Calculated properties

Within r²SCAN+rVV10, AgGaSn2Bi4 (I4/mmm) is found to have a cell volume per atom of 28.4 Å^3/atom. Ba3V4Ag3 (Pmma) was studied in DFT (r2SCAN), where its cell volume per atom equals 26.8 Å^3/atom. CrHf3N5 (P-1) was studied in DFT (r2SCAN), where its cell volume per atom equals 12.2 Å^3/atom. Within DFT (r2SCAN), La3O4 (Pnma) is found to have a cell volume per atom of 16.5 Å^3/atom. SnMoSe5 (P3) was studied in r²SCAN+rVV10, where its cell volume per atom equals 24.0 Å^3/atom. Within vdW-DF-cx, PdS2O7 (P63/m) is found to have a cell volume per atom of 20.4 Å^3/atom. Within r²SCAN+rVV10, Sc2Sn3N4 (P3m1) is found to have a cell volume per atom of 15.0 Å^3/atom. ScHfTi2CoPd11 (Amm2) was studied in DFT (r2SCAN), where its cell volume per atom equals 15.1 Å^3/atom. Measurements on VPO4 (Cmcm) find a volume of 10.65 Å³/atom (diffraction). Within r²SCAN+U, CrVO4-type VPO4 (Cmcm) is found to have a cell volume per atom of 10.8 Å^3/atom. Within r²SCAN+U, ZrTi2O5 (C2/m) is found to have a cell volume per atom of 12.3 Å^3/atom. Within DFT (r2SCAN), NaMoRe2O6 (P63/mcm) is found to have a cell volume per atom of 12.4 Å^3/atom. SrLa4Ni2N5 (I4/mmm) was studied in DFT (r2SCAN), where its cell volume per atom equals 17.5 Å^3/atom. RbRu2F6 (R-3m) was studied in DFT (r2SCAN), where its cell volume per atom equals 15.6 Å^3/atom. Hf2S5 (C2/m) was studied in r²SCAN+rVV10, where its cell volume per atom equals 22.4 Å^3/atom. CuGa2Si2 (P63/mmc) was studied in DFT (r2SCAN), where its cell volume per atom equals 18.5 Å^3/atom. Within r²SCAN+rVV10, AcSbS3 (P212121) is found to have a cell volume per atom of 25.2 Å^3/atom. Within DFT (r2SCAN), TaW2Ge (P42/n) is found to have a cell volume per atom of 16.0 Å^3/atom. Within DFT (r2SCAN), Mg5B4 (P-3m1) is found to have a cell volume per atom of 13.7 Å^3/atom. Within r²SCAN+U+rVV10, Ni2SnRuO6 (C2) is found to have a cell volume per atom of 11.3 Å^3/atom. Within r²SCAN+U+rVV10, Mg4Co8Si16O39(OCN)F9 (P1) is found to have a cell volume per atom of 14.3 Å^3/atom. Co3B2 (C2/m) was studied in DFT (r2SCAN), where its cell volume per atom equals 8.3 Å^3/atom. Ta3Bi5 (Pmma) was studied in r²SCAN+rVV10, where its cell volume per atom equals 28.1 Å^3/atom. When La2MoO6 (I-42m) is measured, the volume is 14.85 Å³/atom (diffraction). La2MoO6 (P-3c1) was studied in DFT (r2SCAN), where its cell volume per atom equals 12.4 Å^3/atom. Within DFT (r2SCAN), CaBi2TeSe3 (C2/m) is found to have a cell volume per atom of 31.6 Å^3/atom. Within DFT (r2SCAN), InTi4N5 (R-3m) is found to have a cell volume per atom of 11.0 Å^3/atom. Mn2PN3 (Cmc21) was studied in DFT (r2SCAN), where its cell volume per atom equals 11.0 Å^3/atom. MgScN (P4/nmm) was studied in DFT (r2SCAN), where its cell volume per atom equals 15.1 Å^3/atom. Within DFT (r2SCAN), Ag2IrWO6 (Cmcm) is found to have a cell volume per atom of 12.4 Å^3/atom. Within DFT (r2SCAN), CuSc2O4 (P2/c) is found to have a cell volume per atom of 12.8 Å^3/atom. Within DFT (r2SCAN), NiAl3Ge3 (Pmm2) is found to have a cell volume per atom of 18.1 Å^3/atom. Within r²SCAN+rVV10, NaHg4SbTe3 (I-4c2) is found to have a cell volume per atom of 29.6 Å^3/atom. Within DFT (r2SCAN), Sr4ZnO5 (P-1) is found to have a cell volume per atom of 16.0 Å^3/atom.